DFT results

HgMg₂Se₃ in Imm2, #44 | GGA-PBEsol | volume 27.0 Å³/atom
In₂GaAl₃Sb₂As₄ in Cm, #8 | GGA-PBEsol | volume 26.5 Å³/atom
PtNiSi2 in Pmc21 | r²SCAN | volume 13.5 Å³/atom
B2 ZrRu in Pm3̄m, #221 | GGA-PBE | volume 17.5 Å³/atom [expt.: volume = 17.16 Å³/atom (diffraction)]
SrAg₅ in P6/mmm, #191 | GGA-PBEsol | volume 21.1 Å³/atom [expt.: volume = 21.47 Å³/atom (diffraction)]
zinc-blende SiGe in F-43m | PET-OMat-S (machine-learned potential) | volume 22.0 Å³/atom
In4Al2Ga2S3Se5 in Pm | PET-OMAD-S+D3(BJ) (machine-learned potential) | volume 24.2 Å³/atom
EuPtAl₂Ga in Fmm2, #42 | MACE-MPA-0 (machine-learned potential) | volume 20.0 Å³/atom
CuZnS₄ in P2₁/c, #14 | GGA-PBE | volume 17.2 Å³/atom
hexagonal zinc telluride in P6₃mc, #186 | GGA-PBE | volume 29.5 Å³/atom [expt.: volume = 27.59 Å³/atom (diffraction)]
zinc blende carborundum | PBEsol+D3(BJ) | volume 10.3 Å³/atom [expt.: volume = 10.35 Å³/atom (diffraction)]
In3Al3Sb2P2As2 in Cm | GGA-PBE | volume 27.4 Å³/atom